According to DFT-HSE06, Mg₆COF₆ (Fm3̄m) has a calculated direct band gap of 2.70 eV. At the DFT-r2SCAN level, CsCl-type tin antimonide (Pm3̄m) shows an average volume per atom of 27.1 Å³ per atom. In the lab, SnSb (Fm-3m) shows a volume of 28.79 Å³/atom (diffraction). At the DFT-r2SCAN level, CuCa₂H₆ (I4/mmm) shows a calculated band gap Eg of 0.00 eV. According to DFT-r2SCAN, Hg3TiMoO2F8 (P-1) has a magnetic moment of 0.00 μ_B/atom. According to r2SCAN+rVV10, chalcopyrite AgInSe2 (I-42d) has a conduction-band effective mass of 0.07 m0. At the PBEsol with the coupling to phonons level, OsV₂Ta (F4̄3m) shows a γ of 5.85 mJ/(mol K²). According to r2SCAN+rVV10, MoNa₃O₃N (Cm) has an enthalpy of formation of -1.71 eV/atom. According to DFT-r2SCAN, Al₃SrSi (P4/mmm) has an enthalpy of formation of -0.25 eV/atom. At the DFT-HSE06 level, AuLi₃Te₂ (R3̄c) shows a calculated direct band gap of 2.66 eV. At the r2SCAN+rVV10 level, gold tribromide (I4/mcm) shows a magnetic moment of 0.00 μ_B/atom. At the r2SCAN+D4 level, Ag(NH3)Br (P21/m) shows an average volume per atom of 13.6 Å³ per atom. In experiments on it, the volume is 13.75 Å³/atom (100 K, diffraction). At the DFT-r2SCAN level, americium(III) chloride (P6₃/m) shows a density of 5.73 g/cm³, an energy relative to competing phases of -98 meV atom⁻¹ and an E_coh per atom of 3.86 eV/atom. In experiments on AmCl3 (P63/m), the density is 5.87 g/cm³ (hexagonal, 298 K).